Simulation summary

HSE06 hybrid DFT run on cristobalite-type GeO2 in P4_12_12, uniaxially strained by +2% along [100] finished: theoretical band gap = 5.52 eV; vs expt.: unstrained GeO2 (rutile, P42/mnm): band gap 4.68 eV (10 K, optical absorption)
HSE06 hybrid DFT run on ordered In0.8Al0.2As in Cm, (100)-plane biaxial strain: -0.75% finished: longest distance from In to its first shell of neighbours = 2.648 Å, strain normal to the (100) plane = 0.536 %
HSE06+D3 run on ordered BiTeI0.5Cl0.5 in P3m1 finished: theoretical smallest direct gap = 1.512 eV
HSE06 hybrid DFT run on Pb2YNbO6 in C2/m, +1.6% biaxial strain in the (001) plane finished: theoretical smallest direct gap = 3.265 eV, energy relative to the unstrained cell = 4.402 meV/atom, mean in-plane stress, positive in tension = 3.160 GPa
r2SCAN+SOC run on Nb8Rh in Fmmm finished: density of states within about 0.2 eV of the Fermi level = 0.883 states/eV per atom
r2SCAN meta-GGA run on Hf3Zr3CoBi2 in P-62m, +0.5% biaxial strain in the (0001) plane finished: volume = 21.7 Å³ per atom
r2SCAN meta-GGA run on Cu2SnS3 in Immm finished: formation energy = -0.27 eV per atom; vs expt.: Cu2SnS3 (Cc): formation enthalpy -263.8 kJ/mol (powder, measured enthalpy of 2CuS + SnS reaction)
HSE06 hybrid DFT run on YNi2Pb in P6_3/mmc finished: density of states within about 0.2 eV of the Fermi level = 0.416 states/eV per atom
vdW-DF-cx run on Ag3PS4 in P-43m finished: shear modulus (Hill average) = 10.86 GPa, Young's modulus (Hill average) = 30.74 GPa, elastic constant C11 = 70.97 GPa, elastic constant C12 = 55.38 GPa, elastic constant C44 = 13.56 GPa, Poisson's ratio (Hill average) = 0.415
rVV10 run on C6Br4O6Ru2 in C2/m, +3.6% shear deformation between [100] and [010] finished: energy relative to the unstrained cell = 0.438 meV/atom, shear stress = 0.203 GPa
HSE06 hybrid DFT run on Rb4Ta3NbO12 in Im-3m finished: density = 7.440 g/cm³, mean distance to the nearest neighbour = 2.179 Å, lattice constant a = 8.052 Å, mean distance from the Rb site to its 12 nearest neighbours = 2.847 Å
MACE-MPA-0 (machine-learned potential) run on PtCoGeSi in P4mm finished: volume = 13.8 Å³ per atom